HSE06 hybrid DFT predicts that CrEuTeO6 (space group P-31c) has a calculated band gap of 1.8 eV.

r2SCAN meta-GGA gives Co3Si (space group Pm-3m) a calculated band gap of 0.0 eV. Experiment gives Co3Si (phase not stated) a band gap of 0 eV (metallic, no gap).

r2SCAN meta-GGA gives ZrCeLiS4 (space group Imma) a calculated band gap of 0.0 eV.

r²SCAN+U+rVV10 gives Zn2CoBr6 (space group Ibam) a calculated band gap of 3.3 eV.

r2SCAN meta-GGA gives Cu3RhMg2 (space group R-3m) a calculated band gap of 0.0 eV.

r2SCAN meta-GGA predicts that ZnLa3Si2 (space group Pnma) has a calculated band gap of 0.0 eV.

r2SCAN meta-GGA predicts that Ga4Ag2Ca3 (space group C2/m) has a calculated band gap of 0.0 eV.

HSE06 hybrid DFT predicts that HoAsSe (space group Pnma) (remark: 4f levels left out) has a calculated band gap of 0.0 eV.

HSE06 hybrid DFT predicts that AgRb2PS4 (space group P-1) has a calculated band gap of 3.5 eV. When it is measured, the band gap is 2.6 eV (298 K, diffuse reflectance).

HSE06 hybrid DFT predicts that Sc3TlK2F12 (space group R-3m) has a calculated band gap of 6.5 eV.

r²SCAN+rVV10 predicts that GaYK2Br6 (space group R3) has a calculated band gap of 3.5 eV.

HSE06 hybrid DFT predicts that SnO (space group Pca21) has a calculated band gap of 2.3 eV. Measurements on SnO (P4/nmm) find a band gap of 0.7 eV (indirect, approximate).

HSE06 hybrid DFT predicts that Na2Pb3Te4 (space group C2/m) has a calculated band gap of 1.7 eV.

HSE06 hybrid DFT gives MnAsS4 (space group C2/m) a calculated band gap of 0.0 eV.

HSE06 hybrid DFT gives BiZnCoO5 (space group P21/c) a calculated band gap of 1.9 eV.

r²SCAN+U gives NaCr(CO3)(SO4) (space group P21) a calculated band gap of 3.3 eV.